Computed values

Formula, Space group, Case, Method, Remark, Result, measured
Fe3Ge, #225, +1.2% uniaxial strain along [111], DFT (r2SCAN), -, volume per atom 12.0 Å³/atom, unstrained Fe3Ge (P63/mmc): volume 12.21 Å³/atom (diffraction)
AlNiP, P4/nmm, -, hybrid DFT (HSE06), -, bulk elastic modulus 147 GPa, -
MoV4, #87, -, MACE-MPA-0 (machine-learned potential), -, bulk elastic modulus 202 GPa, -
ZrRhPdAu, Pmmm, -1.6% uniaxial strain along [010], DFT (PBEsol), -, lowest optical-branch frequency at the BZ center (negative for an imaginary mode) 118.8 cm-1, -
Ag5Pd, P-62m, -, HSEsol, -, calculated energy band gap 0.00 eV, -
Ni2CuAl, Pmmm, -, DFT (PBEsol), without LO-TO splitting, ω_max(Γ) 336 cm-1, -
CaAg2Se2, P-3m1, -, r2SCAN50, -, calculated energy band gap 3.99 eV, -
NaCl-type InAs, -, "-4.5% uniaxial strain along [110], other dimensions held", DFT (r2SCAN), without LO-TO splitting, ω_max(Γ) 150 cm-1, "unstrained InAs (F-43m): highest zone-centre phonon 215 cm⁻¹ (polycrystal, far-infrared reflectivity)"
hexagonal Y2O2S, #164, -, DFT (r2SCAN), -, ρ_calc 4.886 g/cm³; average nearest-neighbor distance 2.387 Å; unit cell dimension a 3.792 Å; c 6.601 Å; average distance from the Y site to its 4 nearest neighbors 2.270 Å, "density 4.9 g/cm³ (Tb-activated phosphor), a = 3.78, c = 6.563 Å (hexagonal La2O3 type)"
VTaGe4, #12, at 5 GPa, DFT (PBEsol), -, electronic DOS in a window of about ±0.2 eV centered on the Fermi energy 0.337 states/eV per atom, -
PbSnS2, Amm2, -, DFT (r2SCAN), doubtful: it includes the strain energy of another functional's geometry, heat of formation -0.58 eV/atom, -
LiGaF4, #65, -, HSE12, -, calculated minimum direct band gap 8.743 eV, -
RuPt3, #139, on the lattice of RuIr3, DFT (PBEsol), -, "(ρλ)_ab 4.735 10⁻¹⁶ Ω m²; bulk resistivity × MFP, c direction 8.085 10⁻¹⁶ Ω m²", -
CuSnCl6, R-3, -, DFT (r2SCAN), -, ρ_calc 3.587 g/cm³; average nearest-neighbor distance 2.437 Å; unit cell dimension a 6.150 Å; c 16.75 Å; average distance from the Cu site to its 6 nearest neighbors 2.433 Å, -
NaGaSiO4, I-4, -, DFT-LDA, -, elastic stiffness coefficient c33 46.06 GPa; elastic stiffness coefficient c44 33.95 GPa; Poisson's ratio (Hill) 0.310; polycrystalline longitudinal sound velocity 4.859 km/s; transverse sound velocity vt of the polycrystalline aggregate 2.551 km/s; Debye temperature from elastic wave velocities 363.4 K, -
ordered In0.75Ga0.25P0.5Sb0.5, #8, at 3 GPa, DFT (r2SCAN), -, lowest optical-branch frequency at the BZ center (negative for an imaginary mode) 30.04 cm-1, -